Computed values

MACE-MPA-0+D3(BJ) (machine-learned potential) predicts that LaYS3 (P3m1, No. 156) has a polycrystalline shear modulus in the Voigt-Reuss-Hill approximation of 17.58 GPa, a modulus of elasticity (Hill average) of 48.53 GPa, a second-order elastic constant C11 of 101.9 GPa, a second-order elastic constant C12 of 69.88 GPa, a second-order elastic constant C13 of 58.05 GPa and a second-order elastic constant C33 of 64.89 GPa.
PET-OMAD-S (machine-learned potential) predicts that CaFCl (F-43m, No. 216) has a cell volume per atom of 19.1 A^3/atom. Experimentally, CaFCl (P4/nmm) has a volume of 17.23 Å³/atom (diffraction).
GGA-PBE gives WMo3Ir2Pt2 (Pmm2, No. 25) (remark: doubtful: it includes the strain energy of another functional's geometry) a formation energy from the elements of -0.31 eV atom⁻¹.
GGA-PBEsol predicts that FePtCdPb (P4mm, No. 99) (lattice parameters set to FeNiCdPb values) has a mean NN distance of 2.730 Å and an average distance from the Pt site to its 14 nearest neighbors of 2.973 Å.
GGA-PBEsol gives cubic perovskite MgTiO3 (remark: without LO-TO splitting) a highest optical phonon frequency at Γ of 642 cm-1. As measured, MgTiO3 (R-3) has a highest zone-centre phonon of 714 cm⁻¹ (powder, 293 K, Raman spectroscopy).
rev-vdW-DF2 predicts that Mn3GeO4 (Cm, No. 8) (+1% uniaxial strain parallel to [010]) has a cell volume per atom of 11.6 A^3/atom.
GGA-PBE predicts that Ba2ZrHfO6 (P4/mmm, No. 123) has an elastic Debye temperature θD of 494.0 K.
PBE+D3 gives Li7Cu2N3 (R-3m, No. 166) (remark: doubtful: the gap is so narrow that the bands may be crossed or inverted) a calculated band-gap energy of 0.12 eV.
SevenNet-l3i5 (machine-learned potential) predicts that TiO2 (P3_221, No. 154) has a ΔE relative to P6422 of 0.11 meV atom⁻¹.
GGA-PBE predicts that Sb (Pm-3m, No. 221) has an average Fermi velocity of 15.84 10⁵ m/s, a polycrystalline shear modulus in the Voigt-Reuss-Hill approximation of 25.59 GPa, a modulus of elasticity (Hill average) of 66.40 GPa, a second-order elastic constant C11 of 139.7 GPa, a second-order elastic constant C12 of 11.97 GPa and a second-order elastic constant C44 of 12.35 GPa. Experiment gives Sb (A7, R-3m) a shear modulus of 20.7 GPa. Experiment gives Sb (R-3m) a Young's modulus of 77.47 GPa.
GGA-PBEsol gives AlW (Cmmm, No. 65) a cell volume per atom of 15.1 A^3/atom.
GGA-PBEsol predicts that α-Fe has a DOS near EF (about ±0.2 eV) of 0.946 states/eV per atom, an average Fermi velocity of 4.164 10⁵ m/s, a spin polarization P close to the Fermi level of 44.95 %, a polycrystalline shear modulus in the Voigt-Reuss-Hill approximation of 103.9 GPa, a modulus of elasticity (Hill average) of 269.8 GPa and a second-order elastic constant C11 of 325.2 GPa. In experiments on Fe (Im-3m), the shear modulus is 81 GPa (bcc), the Young's modulus is 206 GPa (293 K) and the C11 is 233.1 GPa (single crystal, 300 K).
PBE+U predicts that AgMn6VO12 (R-3, No. 148) has a cell volume per atom of 10.6 A^3/atom.
SCAN gives TaNbSe8 (P422, No. 89) (biaxially strained by +0.8% in the (001) plane) a DOS near EF (about ±0.2 eV) of 0.246 states/eV per atom.
MACE-MPA-0 (machine-learned potential) gives Zr2SSe3 (C2, No. 5) a bulk modulus K of 4 GPa.
PBE+D3(BJ) predicts that ZrS2 (P-3m1, No. 164) has a cell volume per atom of 21.8 A^3/atom.
GGA-PBE gives MgMnSe2 (Cm, No. 8) (biaxially strained by +0.5% in the (001) plane) a largest atomic spin magnetic moment of 4.349 μ_B, a strain energy of 0.227 meV atom⁻¹ and a mean biaxial stress (tension positive) of 0.298 GPa.
GGA-PBE gives a 2D slab of WSeS (remark: doubtful) an E_vac − E_CBM of 3.32 eV.
LDA predicts that MnS2 (Pa-3, No. 205) has a total magnetic moment per atom of 0.33 μB per atom.
PBE+D3(BJ) gives Cu6STe5 (Pmm2, No. 25) a formation energy from the elements of -0.02 eV atom⁻¹.
PET-OMAD-S (machine-learned potential) predicts that B2 LiAu has a cell volume per atom of 14.3 A^3/atom.
GGA-PBEsol gives InB2N2Sb (Cm, No. 8) a calculated band-gap energy of 0.28 eV.
MACE-MPA-0 (machine-learned potential) gives CrTi2HfN4 (Pmmm) (+2% biaxial strain in the (001) plane) a cell volume per atom of 10.1 A^3/atom.
PW91 predicts that TiNbVN3 (P-6m2, No. 187) (P-6m2 ordered phase, 14% dissimilar pairs) (remark: doubtful: it includes the strain energy of another functional's geometry) has an energy per atom referenced to the P3m1 atomic arrangement of 2.161 meV atom⁻¹.
MACE-MPA-0 (machine-learned potential) gives YTiO3 (R-3c, No. 167) (remark: without LO-TO splitting) a highest optical phonon frequency at Γ of 549 cm-1. As measured, YTiO3 (Pnma) has a highest zone-centre phonon of 650 cm⁻¹ (single crystal, 80 K, polarized Raman scattering).
r²SCAN gives K2SrV2O7 (I4/mmm) a largest atomic spin magnetic moment of 0.000 μ_B.
GGA-PBE gives Zn2InAl3O8 (Cm, No. 8) (biaxially strained by -3% in the (100) plane) (remark: doubtful) a direction-averaged hole mass mh (harmonic mean) of 1.931 m0.
GGA-PBE predicts that BaCd2P2 (P-3m1, No. 164) (lattice parameters set to BaCd2As2 values) has a mean NN distance of 2.889 Å and an average distance from the P site to its 4 nearest neighbors of 2.775 Å.
LDA predicts that Pd4AuAgSn4 (Pm, No. 6) has a DOS near EF (about ±0.2 eV) of 0.340 states/eV per atom.
SevenNet-0 (machine-learned potential) predicts that RuCoNi2Si8 (R3m) has a second-order elastic constant C44 of 15.91 GPa, a Poisson's ratio (Hill) of 0.454, a longitudinal sound velocity vl (polycrystalline) of 5.946 km s⁻¹, an isotropic aggregate VS of 1.726 km s⁻¹ and an elastic Debye temperature θD of 245.0 K.
GGA-PBEsol predicts that CdZn3S2Te2 (Cmm2, No. 35) (+0.5% uniaxial strain parallel to [001]) has a CBM effective mass of 0.10 m0.
LDA (VWN) gives Bi2Te2Se (R-3m, No. 166) (biaxially strained by -4.5% in the (0001) plane) (remark: doubtful: the gap is so narrow that the bands may be crossed or inverted) a calculated band-gap energy of 0.14 eV. Experimentally, unstrained Bi2Te2Se (R-3m) has a band gap of 0.3 eV.